Calculated properties

At the HSE06 level, K3Ag2MnBr9 (space group P-3m1) shows a maximum absolute local magnetic moment on Mn (atomic-sphere integration) of 4.34 μ_B.
At the HSE06 level, monoclinic Na4PtIn3O8 (space group C2/m) shows a maximum absolute local magnetic moment on Pt (atomic-sphere integration) of 0.50 μ_B and a maximum absolute local magnetic moment on O (atomic-sphere integration) of 0.17 μ_B.
According to HSE06, monoclinic Sr3CuIrO6 (space group C2/c) has a maximum absolute local magnetic moment on Cu (atomic-sphere integration) of 0.70 μ_B, a maximum absolute local magnetic moment on Ir (atomic-sphere integration) of 0.51 μ_B and a maximum absolute local magnetic moment on O (atomic-sphere integration) of 0.10 μ_B.
At the HSE06 level, CrVO4-type iron(III) phosphate shows a maximum absolute local magnetic moment on Fe (atomic-sphere integration) of 4.03 μ_B. Experimentally, FePO4 (Pnma) has an ordered moment of 4.15 μB (for Fe, at 2 K, by neutron diffraction, on a powder).